DFT results

Within SevenNet-0 (machine-learned potential), AlBN2 in R3m, #160 is found to have a mean atomic volume of 8.3 Å³/atom. Ga2TeS in P6_3mc, #186 was studied in vdW-DF3-opt1, where its mean atomic volume equals 25.7 Å³/atom. Au2Cd3 in R-3m was studied in DFT-r2SCAN, where its mean atomic volume equals 19.4 Å³/atom. Ag2SiS3 in C2/c was studied in DFT-r2SCAN, where its mean atomic volume equals 21.4 Å³/atom. TiCr2Mn in F-43m was studied in DFT (LDA), where its mean atomic volume equals 11.5 Å³/atom. Within DFT-r2SCAN, MgSe (magnesium selenide) in Cm, #8 is found to have a mean atomic volume of 26.3 Å³/atom. WPt2 in I4/mmm, #139 was studied in r2SCAN+SOC, where its mean atomic volume equals 15.5 Å³/atom. Within DFT-r2SCAN, In2SnTe in I-42d, #122 is found to have a mean atomic volume of 36.5 Å³/atom. Within DFT-PBEsol, Bi2O2ClBr in P4mm is found to have a mean atomic volume of 19.6 Å³/atom. LaRh2Si2N in I4/mmm (+4.5% biaxial strain in the (100) plane) was studied in HISS, where its mean atomic volume equals 16.2 Å³/atom. Ag2Ga2STe3 in C2, #5 (P = 1.5 GPa) was studied in HISS+SOC, where its mean atomic volume equals 27.2 Å³/atom. Within DFT-PBEsol, CsRbCa2Sb2 in P4mm, #99 is found to have a mean atomic volume of 40.9 Å³/atom. Within DFT-r2SCAN, Zn2As3Br in C2/c, #15 is found to have a mean atomic volume of 22.7 Å³/atom. TaRhPt in P6_3/mmc, #194 was studied in PET-OMat-S (machine-learned potential), where its mean atomic volume equals 16.1 Å³/atom. Ba2SrMgZn2Se6 in C2/m, #12 was studied in DFT-PBEsol, where its mean atomic volume equals 26.7 Å³/atom. Within optPBE-vdW, SnGeSi6 in Pm is found to have a mean atomic volume of 22.7 Å³/atom. InAlN2 in Cm was studied in DFT-r2SCAN, where its mean atomic volume equals 12.8 Å³/atom. In4N3As in P3m1, #156 was studied in PET-OMat-S (machine-learned potential), where its mean atomic volume equals 18.9 Å³/atom. Within rMS-RPBEl, wurtzite beryllium monoxide in P6_3mc, #186 (under biaxial strain of -2% in the (10-10) plane) is found to have a mean atomic volume of 6.9 Å³/atom. When unstrained BeO (P63mc) is measured, the volume is 6.90 Å³/atom (diffraction). Within r2SCAN+D3(BJ), CaO (burnt lime) (-1.6% strain applied along the [110] axis) is found to have a mean atomic volume of 13.5 Å³/atom. In experiments on unstrained CaO (Fm-3m), the volume is 13.97 Å³/atom (293 K, diffraction). Within WC, SiGe in P4_322, #95 (-1.2% strain applied along the [001] axis) is found to have a mean atomic volume of 21.7 Å³/atom. Within MACE-MPA-0 (machine-learned potential), Pb2GeSiO8 in C2/m, #12 is found to have a mean atomic volume of 11.6 Å³/atom. Within rVV10, C4O6 in P21/c (at 2 GPa) is found to have a mean atomic volume of 10.2 Å³/atom. CoGa2 in P4/mmm, #123 (under biaxial strain of -1% in the (110) plane) was studied in rev-vdW-DF2, where its mean atomic volume equals 14.7 Å³/atom. MgYAu2Zn2 in P-3m1, #164 was studied in revTPSS, where its mean atomic volume equals 18.4 Å³/atom. FeGa in Pm-3m, #221 was studied in DFT (LDA), where its mean atomic volume equals 11.3 Å³/atom. Measurements on FeGa (R-3m) find a volume of 13.33 Å³/atom (diffraction). Within DFT (LDA), Pb3Sn3S4Se2 in P3m1 (+2% uniaxial strain along [0001]) is found to have a mean atomic volume of 24.8 Å³/atom. Within rSCAN, K3H2F in P-3m1, #164 is found to have a mean atomic volume of 20.9 Å³/atom. Co2TaSi2 in Fmmm, #69 was studied in DFT-r2SCAN, where its mean atomic volume equals 12.4 Å³/atom. tetragonal barium lead oxide (under biaxial strain of +1% in the (100) plane) was studied in DFT-r2SCAN, where its mean atomic volume equals 15.9 Å³/atom. In experiments on unstrained BaPbO3 (C2/m), the volume is 15.47 Å³/atom (diffraction). defect chalcopyrite HgGa2S4 in I-4 was studied in DFT-PBEsol, where its mean atomic volume equals 22.2 Å³/atom. When HgGa2S4 (I-4) is measured, the volume is 22.21 Å³/atom (diffraction). Within DFT-r2SCAN, cubic diindium trioxide is found to have a mean atomic volume of 13.1 Å³/atom. In the lab, it shows a volume of 12.94 Å³/atom (diffraction).